{"compound": "strontium copper antimonide SrCu2Sb2", "space_group": "P4/nmm, tetragonal", "method": "r2SCAN", "density of states within about 0.2 eV of the Fermi level [states/eV per atom]": 0.293}
{"compound": "β-Fe2PO5", "system": "ε_[110] = -1%, uniaxial", "method": "PET-OMat-S (machine-learned potential)", "remark": "doubtful: this method may have relaxed the cell to another structure than the given one", "energy relative to the unstrained cell [meV/atom]": -0.393, "uniaxial stress, positive in tension [GPa]": -2.167}
{"compound": "hexagonal Ni2In", "space_group": "P63/mmc", "method": "SevenNet-l3i5 (machine-learned potential)", "energy of formation [eV per atom]": -0.05}
{"compound": "antiperovskite Mn3GaC", "space_group": "Pm-3m, cubic", "method": "PBE", "net moment [μB per atom]": 0.81, "measured": "saturation moment per atom 0.6622 μB (powder, in a saturating field, 4.2 K, high-field magnetisation)"}